Computed values

Q: What does DFT (PBE) give for a (11-20) slab of ordered Zr0.5Ti0.5N (R-3m, rhombohedral) (4.7 Å thick film)?
A: The density of electronic states g(E) within roughly 0.2 eV on either side of the Fermi level is 0.552 states/eV per atom.

Task: estimate the r²SCAN+D3(BJ) result for Bi substituting for Sn in SnGe2O6 (C2/c) (1 in 4).
Answer: net magnetic moment of the simulation cell (spin only) 1 Bohr magnetons and maximum local spin moment 0.185 Bohr magnetons

Task: estimate the DFT (PBE) result for tetragonal WO3 (P4/ncc).
Answer: theoretical width of the largest electronic gap close to E_F 1.116 eV and theoretical ε(lowest unoccupied) − ε(highest occupied) 1.116 eV
Measurements on WO3 (P21/c) find a band gap of 2.68 eV (bulk).

Task: estimate the DFT (PBEsol) result for a (110) film of BeAlB (about 9 Å thick, with Mg for the outermost Al).
Answer: mean nearest-neighbor separation 2.092 angstrom, thickness excluding van der Waals radii 7.756 angstrom and distance from a substituted site to the nearest host atom in the film 2.328 angstrom

Q: What does DFT (PBE) give for a (001) slab of TaAl12 (Im-3, cubic) (7.7 Å thick film)?
A: The mean nearest-neighbor separation is 2.722 angstrom, the film thickness (nucleus to nucleus) is 6.437 angstrom and the shortest nearest-neighbor distance is 2.665 angstrom.

Task: estimate the DFT (PBE) result for Ga2AlN3 (Imm2).
Answer: theoretical minimum vertical band gap 2.454 eV
In the lab, Ga2AlN3 (alloy, P63mc) shows a band gap of 4.09 eV (film, photoluminescence peak).

Task: estimate the DFT (PBE) result for the (110) surface of CaHF (F-43m) (11.6 Å film).
Answer: theoretical minimum vertical band gap 4.204 eV

Task: estimate the DFT (PBEsol) result for a film, in (001) orientation, of NiFe (~9 Å thick ({10-10} of the parent hexagonal lattice), outermost Fe replaced by Mn).
Answer: E_vac − E_F 4.63 eV

Q: What does DFT (PBE) give for Te substituting for As in B2NAs (P-4m2) (1 in 8)?
A: The lattice parameter a is 3.036 angstrom, the unit cell dimension c is 4.313 angstrom, the average bond length at the dopant site (4 nearest neighbors) is 2.151 angstrom and the per-atom volume change ΔV/V_0 is 2.734 %.

Task: estimate the DFT (PBE) result for indium-site zinc in ScInSi2O7 (C2, monoclinic) (site fraction 1/4).
Answer: theoretical width of the largest electronic gap close to E_F 3.556 eV and theoretical ε(lowest unoccupied) − ε(highest occupied) 0.000 eV

Task: estimate the DFT (LDA) result for a (001) slab of PtCu2 (I4/mmm, tetragonal) (14.7 Å thick film) (remark: doubtful: it includes the strain energy of another functional's geometry).
Answer: surface energy 2.12 J/m²

Q: What does DFT (PBEsol) give for a (100) slab of CuSe2 (Pnnm, orthorhombic) (9.9 Å thick film)?
A: The density of electronic states g(E) within roughly 0.2 eV on either side of the Fermi level is 0.582 states/eV per atom.